DFT results

With HSE06@PBE, we obtain for the (100) surface of YTaO4 (space group P21) (15.3 Å film) a calculated band gap E_g of 4.76 eV. As measured, bulk YTaO4 (phase not stated) has an optical gap of 5.0 eV (luminescence excitation spectrum).

Calculations on the (110) surface of Pb2SSe (space group P4/mmm) (12.0 Å film) with HSEsol yield a calculated minimum direct band gap of 1.383 eV. Experimentally, bulk PbS0.5Se0.5 (alloy, Fm-3m) has a band gap of 0.33 eV (300 K).

Calculations on Sn_Co⁰ in Heusler TiCo₂Sn (calculated in a cell of 32 atoms) with DFT-PBEsol yield a mean radial shift ⟨Δr⟩ of the defect's first neighbours (negative if inward) of 0.138 angstrom and a largest displacement magnitude among host-lattice atoms of 0.159 angstrom.

With DFT-PBE, we obtain for a slab cut parallel to the (001) plane of palladium (Pd) (~10 Å thick, outermost Pd replaced by Ir) a density of electronic states g(E) within roughly 0.2 eV on either side of the Fermi level of 1.645 states/eV per atom.

With HSE06@PBE, we obtain for N_O (site 2 of 2) in GaAlO₃ (space group R32) (with 4.17% nitrogen) (remark: doubtful) a calculated widest DOS gap near the Fermi level E_F of 2.552 eV. In experiments on GaAlO3 (alloy, R-3c), the band gap is 6.45 eV (film, XPS energy-loss onset).

With DFT (r2SCAN), we obtain for cubic zirconium nitride a bulk modulus B_0 of 264 GPa. Experiment gives it a bulk modulus of 216 GPa (single crystal, from measured single-crystal elastic constants).

With PBE+D3(BJ), we obtain for In2GaAlO6 (space group P-6m2) a calculated widest DOS gap near the Fermi level E_F of 2.083 eV and a calculated ε(lowest unoccupied) − ε(highest occupied) of 2.083 eV.

Calculations on TaW₃Ag(010) surface (space group Cm) (film 9.1 angstroms in thickness) with DFT-PBEsol yield an electron work function of 4.85 eV.

Calculations on Pb_Bi in bismuth oxyselenide (Bi₂O₂Se) (space group I4/mmm) (with 10% lead) with DFT-PBEsol yield a unit-cell parameter a of 3.874 angstrom, a c-axis length of 12.21 angstrom, an average bond length at the dopant site (4 nearest neighbors) of 2.429 angstrom and a change in average atomic volume of 0.524 %.

With DFT-PBEsol, we obtain for magnesium scandium sulfide thiospinel a formation energy per atom of -1.82 eV/atom.

Calculations on HfPtSi₂ (space group Pmc2₁) (-1.2% biaxial strain in the (010) plane, indexed on the ordered cell) with DFT (r2SCAN) (remark: doubtful: the average over energy may be far from the value at the Fermi level itself, and can even change the other way) yield a density of electronic states g(E) within roughly 0.4 eV on either side of the Fermi level of 0.420 states/eV per atom.

With DFT-PBEsol, we obtain for E-phase TiNiSi(100) surface (film 12.2 angstroms in thickness) a density of electronic states g(E) within roughly 0.2 eV on either side of the Fermi level of 0.575 states/eV per atom.